compound  symmetry  system  functional  remark  result  experimental value
A15 Nb3Ge  Pm-3n  -  GGA-PBEsol  doubtful  D(E) averaged from about 0.4 eV below to about 0.4 eV above E_F 1.010 states/eV per atom  -
orthorhombic HfZr₂TiO₈  No. 38  -  PBE+U  doubtful: it includes the strain energy of another functional's geometry  enthalpy of mixing ΔH_mix from the Amm2 end members HfZr₃O₈ and HfTi₃O₈ 30.60 meV per atom  -
monoclinic Zr₂CN(010) surface  No. 12  film 6.6 angstroms in thickness  GGA-PBE  -  workfunction 3.17 eV  -
BN  F-43m  (110) surface, 7.7 Å film  GGA-PBEsol  doubtful: it includes the strain energy of another functional's geometry  specific surface energy 3.13 J m-2  -
cubic ZIS  No. 227  -  GGA-PBE  -  theoretical largest energy gap near the Fermi level 1.113 eV; theoretical HOMO-LUMO gap 1.113 eV  band gap 2.4 eV (spinel, 80 K, photoluminescence and resonant Raman)
monoclinic Sc₃Al₂N₅(100) surface  No. 12  film 13.3 angstroms in thickness  GGA-PBEsol  -  CBM depth below vacuum 4.60 eV  -
tetragonal Ta₂NbRu₃  No. 123  neutral V(Ta), periodic cell with 24 atoms  GGA-PBEsol  doubtful: the average over energy may be far from the value at the Fermi level itself, and can even change the other way  D(E) averaged from about 0.4 eV below to about 0.4 eV above E_F 0.743 states/eV per atom  -
tetragonal HfZr₂Ti₂N₅  No. 139  Cl(N) (next to 1 Ti and 5 Zr), 10% Cl substitution  GGA-PBE  -  D(E) averaged from about 0.4 eV below to about 0.4 eV above E_F 0.418 states/eV per atom  -
orthorhombic TiAl₂(100) surface  No. 65  film 5.9 angstroms in thickness  LDA  doubtful: it includes the strain energy of another functional's geometry  specific surface energy 2.01 J m-2  -
InAlO3  R3c  -  GGA-PBE  without LO-TO splitting  top zone-centre optical mode 658 cm^-1  -
cubic indium monotelluride (InTe)  No. 225  (110) surface, film 11.1 angstroms in thickness  GGA-PBE  -  average nearest-neighbor distance 3.071 Å; film thickness t from the outermost nuclear positions 8.928 Å; smallest interatomic separation 3.053 Å  -
wurtzite lithium iodide(10-10) surface  -  film 11.9 angstroms in thickness  HSE  -  E_vac − E_VBM 7.30 eV  LiI (Fm-3m): ionisation energy 7.3 eV (photoemission threshold)
tetragonal lanthanum copper oxyselenide (LaCuOSe)  No. 129  (100) surface, film 4.0 angstroms in thickness  GGA-PBEsol  -  E_vac − E_VBM 4.01 eV  -
tetragonal HfZrGe₂O₈  No. 119  -  r²SCAN  doubtful: it includes the strain energy of another functional's geometry  formation energy from the elements -2.83 eV per atom  -
CsKPtCl3Br3  R3m  (11-20) surface, 3.7 Å film  HSEsol  -  CBM depth below vacuum 4.23 eV  -
C54-titanium disilicide  -  -  GGA-PBE  -  average volume per atom 14.2 Å³ per atom  volume 14.14 Å³/atom (diffraction)
orthorhombic antimony triselenide  No. 62  2D slab, 1L  SevenNet-0+D3(BJ) (machine-learned potential)  -  formation energy from the elements -0.18 eV per atom  -
GaAlB2N4  Cm  (010) surface, 4.2 Å film  HSE06@PBE  doubtful: differences from other cells or methods may come from unequal k-meshes, smearings or other settings  E_vac − E_VBM 6.23 eV  -
trigonal tin dioxide (SnO₂)  No. 154  (0001) surface, film 12.5 angstroms in thickness  HSE06@PBE  -  CBM depth below vacuum 5.43 eV  SnO2 (P42/mnm): electron affinity 4.9 eV
trigonal MgCd₂S₂Se(11-20) surface  No. 156  film 8.4 angstroms in thickness  GGA-PBE  -  E_vac − E_VBM 6.12 eV  -
trigonal Ga₃P₂As(11-20) surface  No. 156  film 3.9 angstroms in thickness  LDA  doubtful: it includes the strain energy of another functional's geometry  specific surface energy 0.74 J m-2  -
L12 yttrium trialuminide  -  -  GGA-PBE  -  average volume per atom 19.4 Å³ per atom  -
monoclinic MgCdZn₄O₆  No. 10  neutral Cd(Zn) (site 2 of 2), 24-atom cell, μ_i = μ_i(pure element)  r²SCAN  doubtful: it includes the strain energy of another functional's geometry  formation energy E_f 1.40 eV  -
orthorhombic HfZr₂AlC₄  No. 47  -  r²SCAN  -  D(E) averaged from about 0.4 eV below to about 0.4 eV above E_F 0.358 states/eV per atom  -